Simulation summary

formula, symmetry, system, theory, remark, result, expt.
Cd₂RuSc₂, I4/mmm, -, r²SCAN, -, density 7.089 g/cm³; mean distance to the nearest neighbour 2.845 Å; lattice constant a 3.270 Å; lattice constant c 18.21 Å; mean distance from the Cd site to its 14 nearest neighbours 3.218 Å, -
C3Si5, R3m, -, MACE-MPA-0 (machine-learned potential), -, volume 12.1 Å³ per atom, -
Ba3HfZr2O9, P-3m1, +2.25% shear strain between [0001] and [11-20], HSE, -, computed band gap 4.76 eV, -
AgF₆Sb, R-3, -, HSE, without LO-TO splitting, highest zone-center phonon 636 cm⁻¹, -
MnNiO₂, Cmmm, at 8 GPa, GGA-PBEsol, -, density of states within about 0.2 eV of the Fermi level 0.682 states/eV per atom; spin polarisation near the Fermi level 11.77 %; largest spin moment on one atom 3.728 μB, -
Ag₂PbS₄Zn, I-4, -1% biaxial strain in the (001) plane, PET-OMat-S (machine-learned potential), -, "energy relative to the unstrained cell 0.745 meV/atom; mean in-plane stress, positive in tension -0.476 GPa", -
Mg3VO4, P2/c, -, PET-OMat-S (machine-learned potential), -, bulk modulus 150 GPa, -
AlCa₂Sr, P4/mmm, -, DFT-LDA, -, volume 33.3 Å³ per atom, -
BaO₃Zr, R-3c, -, GGA-PBEsol, -, volume 14.6 Å³ per atom, BaO3Zr (Pm-3m): volume 14.73 Å³/atom (diffraction)
CaF₆LaNa, P3, -3% biaxial strain in the (0001) plane, AM05, -, computed smallest direct gap 6.822 eV, -
rock-salt AsB, -, -, GGA-PBEsol, -, formation energy 0.82 eV per atom, -
O₁₂V₆W, R-3, on the lattice of In6WO12, GGA-PBEsol, doubtful: this method may have relaxed the cell to another structure than the given one, lowest optical phonon at the zone centre (negative if imaginary) -102.3 cm⁻¹, -
BeCdSe₂, Cm, at 1 GPa, r²SCAN, -, static dielectric constant 9.3, -
OSr₃Zn, Pm-3m, -, DFT-LDA, -, formation energy -1.22 eV per atom, -
MgPd₅, Cmmm, +1.2% biaxial strain in the (001) plane, PET-MAD-S 1.6 (machine-learned potential), -, volume 15.1 Å³ per atom, -
AsCu₄, I4/m, -, PBEsol+D3(BJ), -, computed band gap 0.00 eV, -
VRuNiAu, Pmmm, -, GGA-PBEsol, -, lowest optical phonon at the zone centre (negative if imaginary) -65.98 cm⁻¹, -
Heusler TiRu2Sn, Fm-3m, -, r²SCAN, -, lattice constant a 6.252 Å; density 10.02 g/cm³; mean distance to the nearest neighbour 2.707 Å, -
Mg₄S₄SnTe, R3m, -, r²SCAN, -, formation energy -1.26 eV per atom, -
Li3Tl2Br5, C2/m, -, MACE-MPA-0 (machine-learned potential), -, volume 29.3 Å³ per atom, -
Ta2NbPt3Al6, Cmmm, -, HSE, -, volume 15.5 Å³ per atom, -
rhombohedral MoS₂, -, +2.4% shear strain between [1-100] and [0001], r2SCAN+D3(BJ), -, energy relative to the unstrained cell 0.603 meV/atom; shear stress 0.469 GPa, -
TiPd5Zn, P4/mmm, -, HSE, -, computed band gap 0.00 eV, -
CuV₂Zn, P4mm, -, MS2, doubtful: it includes the strain energy of another functional's geometry, formation energy 0.06 eV per atom, -